neptunia in Fm-3m | DFT-HSE06 | calculated band gap: 2.69 eV [experimental value: NpO2 (Fm-3m): band gap 2.85 eV (film, 295 K, optical absorption)]
CH3N3O2Se in P-1, -0.8% biaxial strain in the (010) plane | HSE06+D3 | calculated band gap: 5.12 eV
barium magnesium tetrafluoride in Cmcm, +3% axial strain along [010] at fixed cross-section | SCAN0 | calculated band gap: 10.16 eV [experimental value: unstrained BaMgF4 (Cmc21): optical gap 9.5 eV (absorption onset from transmission and excitation spectra)]
ZnAgSc2 in Pmma, +1.5% biaxial strain in (001), no Poisson relaxation | DFT-r2SCAN | calculated band gap: 0.00 eV
Rh2Pt2Ni3Al7 in P4/mmm | DFT-PBEsol | calculated band gap: 0.00 eV
AlInZnZr in Pmmm | DFT-HSE06 | calculated band gap: 0.00 eV
Pb2LiKS3 in Cm | DFT-HSE06 | calculated band gap: 2.18 eV
zinc-blende MgSe in F-43m, -1.5% biaxial strain in the (001) plane | DSH | calculated band gap: 4.51 eV [experimental value: unstrained MgSe (zinc blende, F-43m): band gap 4.05 eV (300 K)]
Al3GaP3As in Pm | B3PW91 | calculated band gap: 2.45 eV
Ag2CdSnSe2Te2 in Fmm2 | DFT-HSE06 | calculated band gap: 0.42 eV
Fe in Fm-3m, +1% uniaxial strain along [111] | GW (G0W0@PBE) | calculated band gap: 0.00 eV [experimental value: unstrained Fe (Im-3m): band gap 0 eV (a metal, no gap)]
CdPb4S2Se3 in R-3m | DFT-HSE06 | calculated band gap: 0.92 eV
CuCo3Nb2 in R-3m, (10-10) biaxial strain, ε = -1% | MVS | calculated band gap: 0.00 eV
PdNi3Nb8 in C2/m | DFT-HSE06 | calculated band gap: 0.00 eV
AlZnNi4Zr2 in P-3m1 | DFT-HSE06 | calculated band gap: 0.00 eV
Rh2SrSe6 in P-31m | DFT-HSE06 | calculated band gap: 0.00 eV